Crystal; Symmetry; Case; Theory; Result; lab value
monoclinic (CO2)(TeF6)2; C2/m; (20-1) slab; r2SCAN+rVV10; surface energy 0.13 J/m²; -
orthorhombic ordered Sr0.5Ca0.5CoSi; Pmma; -; r2SCAN; bulk modulus 41 GPa; -
cubic SnSe2; Fd-3m; -; HSE06; calculated band gap 0.93 eV; SnSe2 (P-3m1): band gap 1.31 eV (indirect absorption edge at 5-300 K)
Ba6Sr4Ac2Cu3O6N6; Immm; -; r2SCAN; "density 6.15 g/cm³; energy above competing phases 47 meV/atom; cohesive energy 4.75 eV/atom; states at Fermi level 0.28 per eV per atom"; -
cubic Li2NiGa; F-43m; (110) slab, non-spin-polarized; PBEsol; surface energy 1.11 J/m²; -
tetragonal Cs2MnSe2; P42/m; -; r2SCAN+rVV10; bulk modulus 8 GPa; -
monoclinic Nd2YMgO5Cl; P21/c; -; r2SCAN+rVV10; "mean surface energy of the equilibrium shape 0.68 J/m²; share of the equilibrium shape on its main form of face 63 %; flatness of the equilibrium shape 3.36; elongation of the equilibrium shape 1.04; sphericity of the equilibrium shape 0.71; formation energy of a 5 nm particle -3.371 eV per atom"; -
orthorhombic SrNb2O6; Pbcn; -; HSE06; magnetic moment 0.00 μB per atom; -
ThCr2Si2-type SmIr2Si2; -; -; r2SCAN; formation energy -1.17 eV per atom; -
Sc2Mo3Si4; Pnma; -; r2SCAN; magnetic moment 0.00 μB per atom; -
orthorhombic Ca5Pb2O8; Immm; -; HSE06; volume 15.3 Å³ per atom; -
KNa3SiO4; P-1; (101) surface; r2SCAN; ionization energy 3.89 eV; -
monoclinic Mg5Zn2O7; C2/m; -; HSE06; formation energy -2.41 eV per atom; -
ZnSe; P3; -; r2SCAN+rVV10; "shear modulus 26 GPa; Young's modulus 68 GPa"; ZnSe (F-43m): shear modulus 29 GPa (polycrystal, 298 K), Young's modulus 75.4 GPa (polycrystal, ultrasonic pulse-echo overlap)
Rb17Na6InAl8F48; Fm-3m; -; r2SCAN; "density 3.90 g/cm³; cohesive energy 4.55 eV/atom"; -
tetragonal KMg12O10F5; P4/mmm; -; HSE06; calculated least direct gap 6.21 eV; -